Simulation summary

* MgCd4Te5 (#160): PET-MAD-S 1.6+D3(BJ) (machine-learned potential) mean atomic volume 34.2 A^3/atom
* coesite (silica): PET-OMat-S+D3(BJ) (machine-learned potential) mean atomic volume 11.6 A^3/atom [experiment: volume 11.45 Å³/atom (diffraction)]
* Mg2LaBa (#123): r2SCAN meta-GGA mean atomic volume 35.8 A^3/atom
* Au2Ca2AsP (#156): CAM-B3LYP mean atomic volume 21.9 A^3/atom
* Cd4BeMgSe2Te4 (#5), [010] axis strained uniaxially by +2%: BEEF-vdW mean atomic volume 31.8 A^3/atom
* Ga2Ru (#70), (100) biaxial strain, ε = -2%: r²SCAN-L mean atomic volume 13.8 A^3/atom
* AuAgN4Te2 (#2), [010] axis strained uniaxially by -0.75%: r²SCAN+D3(BJ) mean atomic volume 26.1 A^3/atom
* Na3Ba2CaP2Sb (Amm2): r2SCAN meta-GGA mean atomic volume 28.5 A^3/atom
* Ga2Li2S3Se (#5): r2SCAN meta-GGA mean atomic volume 20.8 A^3/atom
* HgMgSrN2 (#107): vdW-DF-cx mean atomic volume 16.9 A^3/atom
* Sn2Ag (#194): HSEsol mean atomic volume 23.1 A^3/atom
* InB3P2As2 (#8): HSE06 hybrid DFT mean atomic volume 15.6 A^3/atom
* Ba2Te2SeS (#1), (001) biaxial strain, ε = -2.4%: MS0 mean atomic volume 36.3 A^3/atom
* SnCdPb3S5 (#160), [0001] axis strained uniaxially by +1%: r2SCAN meta-GGA mean atomic volume 24.9 A^3/atom
* Ga5N3P2 (#166): optPBE-vdW mean atomic volume 12.8 A^3/atom
* ZnO (F-43m), +1.2% uniaxial strain along [001]: PBEsol0 mean atomic volume 11.6 A^3/atom [experiment: unstrained ZnO (P63mc): volume 11.90 Å³/atom (298 K, diffraction)]
* Al2Co3Mo3 (#155): SG4 mean atomic volume 13.1 A^3/atom
* BaIn2Ga2 (I4/mmm), at 2 GPa: HSE06 hybrid DFT mean atomic volume 25.1 A^3/atom
* Ag2Pd3Mg (#164): DFT (PBEsol) mean atomic volume 15.5 A^3/atom
* Sc2NiAs (Amm2): AM05 mean atomic volume 17.2 A^3/atom
* InLiRb2Br2Cl4 (#2): vdW-DF-C09 mean atomic volume 26.9 A^3/atom
* SrO4Br2 (Ccce): PBEsol+D3(BJ) (remark: doubtful: it relaxed to a cell whose proportions differ from the given one's by over 8%) mean atomic volume 15.6 A^3/atom
* In4AuCo (#123): PET-OMat-S (machine-learned potential) mean atomic volume 22.2 A^3/atom
* tetragonal manganese mononitride: r²SCAN+rVV10 mean atomic volume 9.1 A^3/atom
* K4SiGeSb4 (I222): SevenNet-0 (machine-learned potential) mean atomic volume 38.2 A^3/atom
* CdNaCsSe2 (#119): DFT (PBEsol) mean atomic volume 29.7 A^3/atom
* SnSi3S4Te4 (P1): DFT-LDA mean atomic volume 28.0 A^3/atom
* rock-salt NaCl (Fm-3m), +2.4% biaxial strain in the (110) plane: rSCAN mean atomic volume 22.2 A^3/atom [experiment: unstrained NaCl (Fm-3m): volume 22.43 Å³/atom (298 K, diffraction)]
* YGeNO2 (Imma): r2SCAN meta-GGA mean atomic volume 10.7 A^3/atom
* Ti2SbS (#160): r2SCAN meta-GGA mean atomic volume 17.8 A^3/atom
* AlCuNiNb (#186): PET-OMat-S (machine-learned potential) mean atomic volume 14.1 A^3/atom
* double perovskite NbLa2LiO6: DFT (PBEsol) mean atomic volume 12.7 A^3/atom